Simulation summary

Within DFT (PBEsol), tetragonal LaPdZnPb2 (I-4m2, #119) is found to have an atomic volume of 24 Å³/atom.
rhombohedral AuSnAs (R3m, #160) was studied in DFT (r2SCAN), where its atomic volume equals 29 Å³/atom.
Within r2SCAN+D3(BJ), HfSe2 (R-3m) is found to have an atomic volume of 26 Å³/atom.
orthorhombic Pb3CdTe3S (Pmmm, #47) was studied in hybrid DFT (HSE06), where its atomic volume equals 31 Å³/atom.
Within DFT (LDA), rhombohedral CaCu4Bi2 (R-3m, #166) is found to have an atomic volume of 19 Å³/atom.
Within DFT (r2SCAN), tetragonal Ba2Sc2O5 (P4/mmm, #123) is found to have an atomic volume of 16 Å³/atom.
Within SevenNet-l3i5 (machine-learned potential), monoclinic SnTaNbO6 (Cm, #8) is found to have an atomic volume of 15 Å³/atom.
tetragonal AgHg2GaTe4 (I-42m, #121) ((001)-plane biaxial strain: +2.4%) was studied in DFT (r2SCAN), where its atomic volume equals 33 Å³/atom.
monoclinic ScHfGe4 (Pm, #6) was studied in hybrid DFT (HSE06), where its atomic volume equals 18 Å³/atom.
Within BEEF-vdW, cubic Ti3Sn (Pm-3m, #221) ((001)-plane biaxial strain: -1.6%) is found to have an atomic volume of 18 Å³/atom.
LiO2Cl (Cmcm) was studied in r2SCAN+D4, where its atomic volume equals 14 Å³/atom. In experiments on LiO2Cl (P42/ncm), the volume is 14.35 Å³/atom (293 K, diffraction).
orthorhombic Rh6Cu3SnSi2 (Immm, #71) was studied in PET-OMat-S (machine-learned potential), where its atomic volume equals 14 Å³/atom.